## HgZn₃ (Pm3̄m)
G0W0 from r2SCAN results
excited-electron lifetime at 2 eV from one-shot GW: 15.5 fs
G₀W₀ IMFP for 2 eV electrons: 24.8 nm
G₀W₀ IMFP for 5 eV electrons: 5.4 nm
τh at 2 eV (G₀W₀): 14.5 fs
hole IMFP at 2 eV (G0W0): 21.3 nm

## Pr₂CoTiO₆ (P2₁/c)
r2SCAN+U results
D_calc: 6.58 g/cc
energy relative to competing phases: -33 meV atom⁻¹

## schiavinatoite (NbBO₄), temperature: 300
r²SCAN results
largest principal value of the r2SCAN BTE lattice thermal conductivity tensor at room temperature: 46.14 W/m·K
mean κ_lat at room temperature with no phonon–isotope scattering (r2SCAN phonon BTE): 38.59 W/m·K
τ_4ph⁻¹/τ_tot⁻¹ for heat-carrying modes (r2SCAN-BTE, T = 300 K): 2.4 %
Λ50 at room temperature (phonon BTE, r2SCAN): 108.9 nm
a-axis lattice thermal conductivity at room temperature (r2SCAN, phonon BTE): 34.55 W/m·K
κL along b at room temperature (r2SCAN, phonon BTE): 34.55 W/m·K

## MgGa2As2 (R-3m)
r²SCAN results
formation energy: -0.42 eV per atom

## lanthanum platinum borocarbide (I4/mmm)
isotropic Eliashberg theory in r2SCAN results
Tc (isotropic Migdal–Eliashberg): 9.7 K
measured: superconducting temperature 10.5 K

## MgZn₇O₈ (F4̄3m)
r2SCAN, without spin-orbit coupling, over all directions results
electron effective mass m*: 0.23 m_e

## IrGeP (Pmn2₁)
HSE06 results
formation energy: -0.64 eV per atom

## 4H-zinc(II) sulfide, temperature: 300
HSE06 results
component of the lattice thermal conductivity tensor along c at room temperature (DFT-HSE06, BTE): 29.67 W/m·K
measured: ZnS (zincblende, F-43m): thermal conductivity 0.264 W/(cm K) (273 K)